With PBEsol, we obtain for Li₂Pt (space group P6/mmm) (compare: elements) a volume in PBEsol of 13.15 Å³ per atom and a formation energy in PBEsol of -0.484 eV per atom. In the lab, it shows a volume of 13.46 Å³/atom (diffraction).

With r²SCAN+rVV10, we obtain for Pb2YCl7 (space group Cmc21) a volume of 25.6 Å³ per atom.

Calculations on KO₂Sm (space group R-3m) with HSE06 yield a density of 5.37 g/cm³ and an energy above competing phases of -119 meV/atom. In experiments on KO2Sm (R-3m), the density is 5.45 g/cm³ (α-NaFeO2 type, X-ray density).

With r2SCAN, we obtain for Ga₇Ni₉ (space group I4/mmm) a density of 8.97 g/cm³, an energy above competing phases of 28 meV/atom, a cohesive energy of 4.22 eV/atom and a states at Fermi level of 0.55 per eV per atom.

With r2SCAN, we obtain for orthorhombic GeMnNi a bulk modulus of 119 GPa.

With r2SCAN, we obtain for paraelectric barium monoaluminate a density of 4.07 g/cm³, an energy above competing phases of -21 meV/atom and a cohesive energy of 6.26 eV/atom. In experiments on BaAl2O4 (P63), the density is 3.99 g/cm³.

With r²SCAN+rVV10, we obtain for zirconium silicon telluride (space group P4/nmm) a magnetic moment of 0.00 μB per atom.

With r²SCAN+rVV10, we obtain for SeTaW (space group P4/nmm) a volume of 18.4 Å³ per atom.